Simulation summary

Ca2Mg3Al in R-3m was studied in DFT-r2SCAN, where its average volume per atom equals 26.2 Å3/atom.
In the lab, TlPF6 (Pa-3) shows a volume of 15.64 Å³/atom (diffraction). rhombohedral TlPF6 (thallium hexafluorophosphate) in R-3 was studied in MS-B86bl, where its average volume per atom equals 17.3 Å3/atom.
cubic In7Al in Fm-3m was studied in r2SCAN-L, where its average volume per atom equals 25.8 Å3/atom.
Within DFT-PBEsol, orthorhombic Zn3Y6Al2In in Immm is found to have an average volume per atom of 22.9 Å3/atom.
Within GFN1-xTB (tight binding), monoclinic CSi4 in C2/m is found to have an average volume per atom of 17.1 Å3/atom.
rhombohedral MgPt3O8 in R-3m was studied in r2SCAN+D3(BJ)-ATM, where its average volume per atom equals 11.8 Å3/atom.
When GaP (F-43m) is measured, the volume is 20.24 Å³/atom (diffraction). zinc-blende gallium phosphide was studied in r2SCAN+D3(BJ)-ATM, where its average volume per atom equals 20.0 Å3/atom.
Within DFT-PBEsol, IrNiSi2 in Pmc21 is found to have an average volume per atom of 13.0 Å3/atom.